Benchmark for AgTe3I (Pmna)

Volume. Calculations give 34.31 Å³/atom with r2SCAN+D3 and 34.11 Å³/atom with r2SCAN+rVV10. Measurements give 33.55 Å³/atom (diffraction).